DFT results

Calculations on Ru2NiAl (Fm-3m) (under biaxial strain of -1% in the (001) plane) with DFT (PBEsol) yield a volume of 12.5 Å³/atom. Calculations on In2AsP (P4/mmm) (+0.75% shear strain between [001] and [110]) with DFT (LDA) yield a density of states within about 0.2 eV of the Fermi level of 0.599 states/eV per atom. With mTASK, we obtain for CuAgSb2S4 (Pmn21) a theoretical smallest direct gap of 1.384 eV. Calculations on Al2NbVO8 (Pmma) (+2.4% biaxial strain in the (001) plane) with HSE06+BSE yield a binding energy of the lowest direct exciton of 1.573 eV, an energy of the lowest bright exciton of 3.385 eV and a refractive index at 589 nm with excitons of 2.112. With hybrid DFT (HSE06), we obtain for Ba2ZnGa (Imm2) (remark: doubtful) a density of states within about 0.2 eV of the Fermi level of 0.462 states/eV per atom. With r²SCAN+rVV10, we obtain for rammelsbergite (NiAs2) (Pnnm) (+2.25% biaxial strain in the (001) plane, other dimensions held) a density of states within about 0.2 eV of the Fermi level of 0.394 states/eV per atom, an energy relative to the unstrained cell of 13.88 meV/atom and a mean in-plane stress, positive in tension of 5.885 GPa. With r²SCAN+rVV10, we obtain for NbMoS4 (R3m) (pressure: 1.5 GPa) a volume of 18.0 Å³/atom. Calculations on K3WO4F (P-43m) with PET-OMat-S (machine-learned potential) yield a volume of 21.1 Å³/atom. With r²SCAN+D3(BJ), we obtain for C4H6N4O3S2 (P-1) a volume of 10.5 Å³/atom. As measured, it has a volume of 10.81 Å³/atom (100 K, diffraction). Calculations on TbPd4Au (F-43m) with SevenNet-0 (machine-learned potential) yield a shear modulus (Hill average) of 29.50 GPa, a Young's modulus (Hill average) of 82.35 GPa, an elastic constant C11 of 160.6 GPa, an elastic constant C12 of 117.1 GPa, an elastic constant C44 of 36.19 GPa and a Poisson's ratio (Hill average) of 0.396. With HSE06+D3(BJ), we obtain for C4H3Cl2NS (P21/c) a theoretical smallest direct gap of 4.317 eV and a hole mass (harmonic mean over directions) of 3.155 m_e. With MS-PBEl, we obtain for NaCl-type NpBi a formation energy of 0.35 eV/atom. Calculations on TiMo2TaSi4 (Pmm2) (under biaxial strain of +2.4% in the (100) plane) with DFT (r2SCAN) yield a density of states within about 0.2 eV of the Fermi level of 0.443 states/eV per atom and a mean in-plane stress, positive in tension of 6.583 GPa. With DFT (r2SCAN), we obtain for Ba3SiAlSn2 (Imm2) a density of 4.824 g/cm³, a mean distance to the nearest neighbour of 3.030 Å, a lattice constant a of 4.544 Å, a lattice constant b of 5.235 Å, a lattice constant c of 20.39 Å and a mean distance from the Si site to its 3 nearest neighbours of 2.646 Å. Calculations on Ba2Al3InO8 (P3) with DFT (LDA) yield a theoretical band gap of 2.86 eV. With hybrid DFT (HSE06), we obtain for NaBrF2 (R-3m) a lattice constant a of 3.789 Å, a lattice constant c of 17.86 Å, a density of 3.162 g/cm³, a mean distance to the nearest neighbour of 2.082 Å, a shortest distance from F to its first shell of neighbours of 1.975 Å and a longest distance from F to its first shell of neighbours of 1.975 Å.